compound, space group, system, functional, remark, result, measured
MgB2, "P6/mmm, #191", lattice parameters set to YB2 values, r2SCAN, -, product of resistivity and electron mean free path in the ab plane 10.29 10⁻¹⁶ Ω m²; out-of-plane (c-axis) ρλ product 13.51 10⁻¹⁶ Ω m², -
InAl2SbAs2, I-4m2, -, PBEsol, -, formation energy from the elements -0.22 eV/atom, -
zinc-blende GaAs, -, -3% biaxial strain parallel to (001), PBEsol, -, G_Hill 43.38 GPa; E_Hill 110.5 GPa; elastic strain energy 16.26 meV/atom; mean in-plane normal stress in the tension-positive convention -3.728 GPa; Poisson's ratio from the Hill-averaged bulk and shear moduli 0.273, "unstrained GaAs (F-43m): shear modulus = 46.6 GPa, Young's modulus = 117 GPa, Poisson's ratio = 0.24"
ZnSiN2, "P3m1, #156", -, GLLB-SC, -, average electron effective mass 0.27 m0, -
Ta3Ru2W, "P4/mmm, #123", -, PBEsol, -, formation energy from the elements -0.28 eV/atom, -
SbGaNAs, "Pmm2, #25", -, PBE, doubtful: it includes the strain energy of another functional's geometry, formation energy from the elements 0.27 eV/atom, -
fluorite-type AuIn2, -, -3% biaxial strain parallel to (001), PBEsol, doubtful, elastic strain energy 9.855 meV/atom, -
K2MoO4, "Fd-3m, #227", -, PBEsol, -, formation energy from the elements -2.13 eV/atom, "K2MoO4 (C2/m): formation enthalpy = -1498.7 kJ/mol, or -2.219 eV/atom (298 K)"
α-MoB2, P6/mmm, -, r2SCAN, -, ⟨ρλ⟩ (orientational average) 5.133 10⁻¹⁶ Ω m²; product of resistivity and electron mean free path in the ab plane 5.496 10⁻¹⁶ Ω m²; out-of-plane (c-axis) ρλ product 4.534 10⁻¹⁶ Ω m²; Poisson's ratio from the Hill-averaged bulk and shear moduli 0.265; longitudinal wave velocity of the polycrystalline aggregate 8.560 km/s; transverse sound velocity vt of the polycrystalline aggregate 4.842 km/s, -
KO3Br, "R3m, #160", -, PBEsol, -, Debye characteristic temperature from elastic data 270.1 K, -
InGaAsP3, "P3m1, #156", -, PET-OMAD-S (machine-learned potential), -, mean atomic volume 22.4 Å³/atom, -
bcc Ba, -, "+2.4% [111] uniaxial strain, lateral dimensions fixed", PBEsol, -, e-ph resistivity at 300 K (I ∥ ab) 31.39 μΩ cm; phonon-induced electrical resistivity in the c direction at 300 K 30.01 μΩ cm; electron-phonon coupling constant λ 0.264; 300 K electron mean free path 9.759 nm, "unstrained Ba (Im-3m): resistivity = 33.2 μΩ cm (polycrystal, 293 K, handbook value)"